DFT results

Formula  Space group  Theory  Compression modulus [GPa]  measured
KHTeOF4  P21  r2SCAN+rVV10  24  -
Y4TeSe3  P63/mmc  r2SCAN  78  -
Mn24Si8O32BrF15  P1  r2SCAN+U  111  -
Rb<sub>4</sub>In<sub>2</sub>S<sub>5</sub>  #2  r2SCAN  19  -
SiTe  #36  r2SCAN+D4  26  -
Ag4SbSe5  I4/m  r2SCAN  69  -
HfZr3O  R3  r2SCAN+rVV10  135  -
Ba<sub>3</sub>MgTl  #26  r2SCAN+rVV10  17  -
NaBi<sub>3</sub>Se<sub>5</sub>  #12  r2SCAN+rVV10  38  -
ordered Mg<sub>0.4</sub>Cd<sub>0.6</sub>Se  #36  r2SCAN+rVV10  52  -
Bi16Ni7TiO48  C2/m  r2SCAN+U  155  -
Na<sub>2</sub>Mo<sub>2</sub>O<sub>7</sub>  #2  r2SCAN  50  -
W<sub>2</sub>AlSi<sub>3</sub>  #151  r2SCAN+rVV10  225  -
Co<sub>7</sub>Ir<sub>3</sub>  #38  r2SCAN  215  -
rocksalt CrN  -  r2SCAN  268  bulk modulus = 257 GPa (powder, 300 K, synchrotron X-ray diffraction in a large-volume press)
Zr<sub>3</sub>Te<sub>2</sub>S<sub>4</sub>  #156  r2SCAN  23  -
Ho4SnSe3  I4/mmm  r2SCAN+rVV10  81  -
K3Ni2O4  Cmcm  r2SCAN+U  48  -
Y2Cu3Si  P21/m  r2SCAN  84  -
ScTa<sub>2</sub>Al<sub>4</sub>  #139  r2SCAN  132  -
La<sub>5</sub>W<sub>2</sub>O<sub>12</sub>  #12  r2SCAN  150  -
Sr3CdS4  P-43m  r2SCAN  39  -
SrPbTi<sub>2</sub>O<sub>6</sub>  #38  r2SCAN  105  -
MnCo<sub>5</sub>Al<sub>6</sub>  #65  r2SCAN  163  -
orthorhombic Cu<sub>3</sub>Ge  -  PBEsol  149  -
CaMn<sub>3</sub>(P<sub>2</sub>O<sub>7</sub>)<sub>2</sub>  #14  r2SCAN+U  91  -
TaCoB  P-62m  r2SCAN  286  -
Zr<sub>3</sub>Ga<sub>2</sub>  #127  r2SCAN  116  -
Ir3Ge4  Pnma  r2SCAN  182  -
MgPd5Sb  P4/mmm  r2SCAN  140  -
CuGa<sub>2</sub>O<sub>4</sub>  #141  r2SCAN+U  188  -
Bi<sub>4</sub>Sb<sub>2</sub>S<sub>9</sub>  #11  r2SCAN+rVV10  35  -